Calculated properties

compound; symmetry; functional; remark; mean atomic volume [Å³/atom]; observed
rock-salt BaS; -; DFT-r2SCAN; -; 33.2; volume = 32.58 Å³/atom (diffraction)
Sm2O3; C2/m; optB86b-vdW; -; 14.9; volume = 14.97 Å³/atom (diffraction)
SeO2; P42/mbc; DFT-PBEsol; -; 14.8; volume = 14.58 Å³/atom (139 K, diffraction)
cubic Laves phase Cu2Mg; -; MACE-MPA-0 (a learned potential that was trained on PBE), at its own relaxed structure and not DFT's; -; 14.6; volume = 14.42 Å³/atom (diffraction)
VEuO4; I4_1/amd; DFT-PBE; -; 14.4; -
Ba2B10O17; P-1; RPBE; it relaxed far from the starting structure; 11.8; volume = 10.64 Å³/atom (296 K, diffraction)
cubic Rb2S; -; DFT-PBEsol; -; 37.7; volume = 37.31 Å³/atom (diffraction)
gillespite (FeBaSi4O10); -; r²SCAN0; -; 14.2; volume = 14.19 Å³/atom (diffraction)
hcp Ho; P63/mmc; DFT-HSE06; -; 32.4; volume = 31.12 Å³/atom (diffraction)
alpha-TeO2; P4_12_12; revTPSS; -; 14.8; volume = 14.70 Å³/atom (diffraction)
Er2CdS4; Fd-3m; vdW-DF-cx; -; 24.3; volume = 24.42 Å³/atom (diffraction)
ZnAl2O4 spinel; Fd-3m; vdW-DF-cx; -; 9.5; volume = 9.44 Å³/atom (diffraction)
fluorite-type SrF2; -; DFT-r2SCAN; -; 16.2; volume = 15.54 Å³/atom (diffraction)
CsCl-type CsI; -; PBE+D3; -; 47.5; volume = 47.62 Å³/atom (diffraction)
Mo3Zn2O8; P6_3mc; DFT-PBEsol; -; 10.9; volume = 10.94 Å³/atom (diffraction)
EuF2; Fm-3m; r²SCAN0; -; 16.4; volume = 16.23 Å³/atom (diffraction)